Simulation summary

Calculations on Hg2BiCl (space group #160) (at 0.5 GPa) with GGA-PBE yield a theoretical band gap of 0.00 eV.
Calculations on Hf3Al3C5 (space group #194) with GGA-PBE (remark: doubtful: it includes the strain energy of another functional's geometry) yield a formation energy of -0.64 eV per atom.
Calculations on TaSn2Te6 (space group P-3m1) with PET-OMat-S (machine-learned potential) (remark: doubtful: it includes the strain energy of another functional's geometry) yield a formation energy of -0.12 eV per atom.
Calculations on NdPd2Si2 (space group #139) with GGA-PBEsol yield a volume of 17.2 Å³ per atom.
With PBE+D3(BJ), we obtain for NiIrCl6 (space group #5) (-1.5% axial strain in the [100] direction) a theoretical band gap of 0.00 eV.
Calculations on half-Heusler yttrium platinum bismuth (+0.8% axial strain in the [001] direction) with MACE-MPA-0+D3(BJ) (machine-learned potential) yield a lowest optical phonon at the zone centre (negative if imaginary) of 119.6 cm⁻¹.
Calculations on Hg6SSe4Te (space group #156) (cell parameters taken from Cd6SSe4Te) with GGA-PBE yield a mean distance to the nearest neighbour of 2.670 Å and a mean distance from the Hg site to its 4 nearest neighbours of 2.697 Å.
Calculations on NiAs-type MgTe (space group P63/mmc) (-1% biaxial strain in the (10-10) plane) with GGA-PBEsol yield a lowest optical phonon at the zone centre (negative if imaginary) of 96.70 cm⁻¹, a mean electronic relative permittivity of 9.039 and a long-wavelength refractive index (mean over directions) of 3.006.
Calculations on Ag2FeGeTe4 (space group I-42m) with PET-OMat-S (machine-learned potential) (remark: not the ground state) yield a volume of 25.9 Å³ per atom.
Calculations on Cd2TiSiO6 (space group #225) with PW91 yield a mean electron effective mass of 0.20 electron masses.
Calculations on Hf2ZrTiO8 (space group #21) with HSE06+D3(BJ)-ATM yield a theoretical smallest direct gap of 4.626 eV.
Calculations on Y4Sc2InGaN8 (space group Cm) (-2.4% biaxial strain in the (001) plane) with r2SCAN meta-GGA yield a hole mass (harmonic mean over directions) of 0.650 m_e.
With GGA-PBE, we obtain for dwornikite (H2NiSO5) a largest spin moment on one atom of 1.637 μB.
Experiment gives unstrained SrSi2 (P4132) a volume of 23.26 Å³/atom (diffraction). Calculations on α-strontium disilicide ((111) plane strained biaxially by -3%) with PET-OMat-S (machine-learned potential) yield a volume of 22.6 Å³ per atom.
Calculations on tetragonal YOCl (space group P4/nmm) (-1.5% biaxial strain in the (001) plane) with mBJ yield a mean electron effective mass of 0.62 electron masses.
With GGA-PBE, we obtain for Ga2CS (space group #160) (uniaxial strain ∥ [0001]: +2%, transverse dimensions constant) (remark: doubtful) a static dielectric constant of 12.8.
Calculations on HgZnTe2 (space group #156) with PET-OMat-S (machine-learned potential) yield a lowest optical phonon at the zone centre (negative if imaginary) of 27.84 cm⁻¹.
Calculations on Co2PdNi3 (space group #156) (ε_biax = -4.5% in the (0001) plane, all other strains zero) with GGA-PBEsol yield a net magnetic moment of 0.90 μB per atom.
With GGA-PBEsol, we obtain for In2AlAs3 (space group #119) (-2% axial strain in the [110] direction) a volume of 26.2 Å³ per atom.
Calculations on ZrTi2N3 (space group #164) (cell parameters taken from ZrV2N3) with optB88-vdW yield a density of states within about 0.2 eV of the Fermi level of 0.354 states/eV per atom.
With DFT-LDA, we obtain for SrPbZr2O6 (space group #25) (cell parameters taken from BaPbZr2O6) a theoretical band gap of 3.27 eV.
With GGA-PBE, we obtain for Sr2PbTi3O9 (space group #123) ((001) plane strained biaxially by +1%) a volume of 12.5 Å³ per atom.
With GGA-PBE, we obtain for Si4Ge2CSn (space group #156) (P3m1 chemical order, 27% hetero-pairs) a volume of 20.3 Å³ per atom.
With Stillinger-Weber (force field), we obtain for CdZnS2 (space group #115) (-3% axial strain in the [100] direction) a volume of 21.9 Å³ per atom.
With GGA-PBE, we obtain for rock-salt MgSe (space group Fm-3m) (+2.4% biaxial strain in the (111) plane, other dimensions held) an energy relative to the unstrained cell of 10.43 meV/atom and a mean in-plane stress, positive in tension of 3.240 GPa.
In experiments on Cu2FeSnS4 (P-42m), the volume is 19.84 Å³/atom (diffraction). Calculations on Cu2FeSnS4 (space group Fmm2) with SevenNet-l3i5 (machine-learned potential) yield a volume of 20.0 Å³ per atom.
Calculations on PbCdSSe (space group R3m) (at 4 GPa) with GGA-PBEsol yield a volume of 22.7 Å³ per atom.
With CHGNet 0.3.0 (machine-learned potential), we obtain for Sr2Pb2ZrSnTi2O12 (space group I4mm) (-1% biaxial strain in the (110) plane) a volume of 13.4 Å³ per atom.
With RPBE, we obtain for LiLaW2Se8 (space group #82) a theoretical band gap of 0.44 eV.
With GGA-PBE, we obtain for CaFCl (space group #216) a theoretical smallest direct gap of 6.137 eV.
In the lab, Ca3VN3 (Cmcm) shows a = 8.536, b = 10.377, c = 5.064 Å (diffraction, on the paper's own axes). Calculations on Ca3VN3 (space group #63) with GGA-PBEsol yield a lattice constant a of 8.427 Å, a lattice constant b of 10.26 Å, a lattice constant c of 5.018 Å, a density of 3.264 g/cm³ and a mean distance to the nearest neighbour of 2.066 Å.
Calculations on a nanosheet of ScGe2SbS5 (uniaxial Δa/a_0 = +2% at fixed transverse dimensions, with a the shortest lattice vector) with r2SCAN meta-GGA (remark: doubtful) yield an electron affinity of 5.65 eV.